When the (11-20) face of CdZnO2 in P3m1 (t_film = 6.9 Å) is calculated with HSE06@PBE, the calculated VBM–CBM gap is 2.22 eV.
We ran PBEsol on ZnSnO3 in C2/m and found that its compression modulus is 122 GPa.
We ran optB88-vdW on TiW in Cmmm (remark: doubtful: it includes the strain energy of another functional's geometry) and found that its formation energy is -0.02 eV per atom.
When Co4Cu7Si in P-43m is calculated with PBE, the average volume per atom is 13.8 Å³ per atom.
When Si incorporated on the Al sublattice (Si(Al)) (site 1 of 3) in InAl3N4 in P3m1 (sublattice concentration 1/12) is calculated with optB86b-vdW (remark: doubtful: it includes the strain energy of another functional's geometry), the substitutional energy is 1.64 eV.
When the (110) face of α-Sn in Fd-3m (9.3 Å thick hydrogen-passivated film) is calculated with PBEsol, the CBM depth below vacuum is 3.98 eV.
We ran PBEsol on MnFe2Co in P4mm and found that its minimum optical phonon frequency ω_min at the Γ point (imaginary modes negative) is 206.1 cm⁻¹.
When BaCaSn2O6 in Fm-3m is calculated with HSE06@PBE, the calculated VBM–CBM gap is 2.55 eV.
When a neutral Li interstitial in Ga6N5P in P3m1 (36-atom cell, from the pure elements) is calculated with PBEsol, the defect formation enthalpy ΔHf is 1.16 eV.
We ran LDA on CdCl2-type NiCl2 and found that its calculated VBM–CBM gap is 0.56 eV. In experiments on NiCl2 (R-3m), the band gap is 4.7 eV (single crystal, 100 K, photoconductivity).
We ran PBEsol on a (001) film of CdO (about 7 Å thick) and found that its lattice parameter a is 3.325 Å and its separation of the outermost nuclei along the surface normal is 4.676 Å.
We ran r²SCAN on YIn2AlO6 in R3 (remark: doubtful) and found that its hole effective mass mh* harmonically averaged over directions is 2.052 m0.